Computed values

Crystal	Symmetry	Case	Method	Remark	Result	experiment
(11-20)-oriented MgCd₂ZnS₄ surface	P3m1	film thickness 8.0 Å	DFT-PBEsol	-	γ_surf 0.42 J m-2	-
Ga5AlP6	P3m1	neutral Ga vacancy (site 1 of 5), 48-atom cell	DFT-PBEsol	doubtful	net μ_spin per cell 0.944 μB	-
AlN	F-43m	(110) surface, 4.7 Å film	HSE06@PBE	-	calculated smallest valence-to-conduction band gap at the same k-point 3.464 eV	AlN (F-43m): smallest direct gap 5.93 eV (film, spectroscopic ellipsometry)
Ir2Ni	P-3m1	(0001) surface, 19.2 Å film	PET-OMat-S (machine-learned potential)	-	γ_surf 2.01 J m-2	-
GeSi₂C₂Sn	Cm	-	DFT-PBEsol	-	unit cell dimension a 11.40 Å; b 3.436 Å; lattice constant c 5.063 Å; ρ_calc 4.997 g/cm3; average nearest-neighbor distance ⟨dNN⟩ 2.018 Å; β (conventional cell) 114.5 degrees	-
silicon carbide (SiC)	Pmma	(100) slab, film thickness 9.0 Å	r2SCAN+rVV10	-	calculated electronic band gap 0.32 eV	bulk SiC (3C): band gap 2.3 eV (indirect; same value listed for 0 K and room temperature)
theta-Al₂Cu	I4/mcm	Ag(Cu), 1/8 substitution	DFT-r2SCAN	-	ΔE_sub 0.96 eV	-
zinc oxide (ZnO)	F-43m	(110) slab, film thickness 4.8 Å	rigid-ion Morse (force field)	-	γ_surf 1.29 J m-2	-
FeS	P4/nmm	-	PET-OMat-S (machine-learned potential)	doubtful: it includes the strain energy of another functional's geometry	formation energy from the elements -0.52 eV atom⁻¹	FeS (phase not stated): formation enthalpy -100.5 kJ/mol, or -0.5208 eV/atom (298 K)
SnSb₂Te₄	-	P(Te) (6-fold site) in a sheet, with 25% phosphorus	DFT-PBE	-	electron work function 4.87 eV	-
(001)-oriented orthorhombic tungsten monoboride surface	-	film thickness 9.3 Å	DFT-r2SCAN	-	density of states N(E) averaged over approximately EF ± 0.2 eV 0.567 states/eV per atom	-
(001)-oriented V₂B₃ surface	Cmcm	film thickness 8.9 Å	PET-OMat-S (machine-learned potential)	-	γ_surf 3.64 J m-2	-
(100)-oriented GaBP₂ surface	P-4m2	film thickness 15.8 Å	DFT-PBE	-	electron affinity χ 4.65 eV	-
indium monotelluride (InTe)	R3m	2D slab, 2-layer stack	r2SCAN+D3(BJ)	-	ionization energy 5.31 eV	-
Sn3GeF8	C2	-	SevenNet-0 (machine-learned potential)	-	G_VRH 5.39 GPa; isotropic Young's modulus in the Voigt–Reuss–Hill (VRH) scheme 12.88 GPa; ω_max(Γ) of the simulation cell 473.5 cm⁻¹; formation energy referenced to the P41212 phases of SnF₂ and GeF₂ -4.393 meV/atom; Poisson's ratio (Hill) 0.195; longitudinal acoustic velocity (polycrystalline average) 1.835 km/s	-
(110)-oriented zincblende cadmium selenide surface	-	film thickness 17.2 Å	bond-order (force field)	-	γ_surf 0.75 J m-2	-
Ca4Sb2Se	P-6m2	(11-20) surface, 7.4 Å film	DFT-PBEsol	-	ionization energy 3.67 eV	-
Zr2Pt2Si3Ge	Pm	-	DFT-PBE	-	average bond length from Si to its 10 closest atoms 2.751 Å; average bond length from Ge to its 10 closest atoms 2.800 Å	-
Pb6SnS7	R-3m	P substituting for S (site 1 of 4), 4.76% P	DFT-PBE	-	calculated widest band gap in the vicinity of the Fermi level 0.204 eV; calculated electronic gap between occupied and empty levels 0.000 eV	-
KZnP	P63/mmc	neutral Zn vacancy, under -1% of biaxial strain in the (0001) plane, 24-atom cell	DFT-PBE	-	average outward displacement of the defect's nearest neighbors 0.016 Å; largest displacement of a host atom 0.110 Å	-
IrAsI	P3m1	-	PBE+D3(BJ)	-	formation energy from the elements -0.10 eV atom⁻¹	-
CsK₃Hg₄Sb₄	P2/m	In(Hg) (site 1 of 2), with 12.5% indium	DFT-PBE	-	unit cell dimension a 8.610 Å; b 4.907 Å; lattice constant c 10.80 Å; mean dopant-site bond length (CN = 3) 2.845 Å; atomic volume change ΔΩ/Ω0 0.600 %	-
Fe5Ni	Cmmm	(010) surface, 18.1 Å film	DFT-PBE	-	calculated electronic band gap 0.00 eV	-
(010)-oriented In₅NP₃As surface	Imm2	film thickness 6.1 Å	DFT-PBEsol	-	electron affinity χ 4.69 eV	-
Mg₃NH₃	Pm-3m	neutral Vac(N), 56-atom simulation cell	DFT-PBEsol	doubtful	net μ_spin per cell 0.923 μB	-
(010)-oriented Ge₂BiSbTe₅ surface	Cm	film thickness 9.2 Å	DFT-HSE06	doubtful: differences from other cells or methods may come from unequal k-meshes, smearings or other settings	electron affinity χ 4.55 eV	-
K₃Cl₂Br	P-3m1	neutral Vac(Br), 36-atom simulation cell	DFT-PBE	-	average outward displacement of the defect's nearest neighbors -0.019 Å; largest displacement of a host atom 0.072 Å	-
Cs₂NaAlH₆	Fm-3m	-	PET-OMat-S (machine-learned potential)	-	formation energy from the elements -0.25 eV atom⁻¹	-
KSbO2	C2/c	(001) surface, 9.2 Å film	DFT-PBEsol	-	ionization energy 4.46 eV	-
tin disulfide (SnS₂)	Fd-3m	(001) slab, film thickness 5.2 Å	DFT-r2SCAN	-	ionization energy 6.16 eV	SnS2 (2H polytype, hexagonal layered, P-3m1): ionisation energy 6.44 eV (single crystal, (001) face, 300 K, XPS valence band and secondary electron cut-off)
HfTiNbN3	I4mm	(110) surface, 4.4 Å film	DFT-PBEsol	-	density of states N(E) averaged over approximately EF ± 0.2 eV 0.501 states/eV per atom	-
(100)-oriented LiBGeO₄ surface	I-4	film thickness 9.1 Å	SevenNet-l3i5 (machine-learned potential)	-	γ_surf 1.39 J m-2	-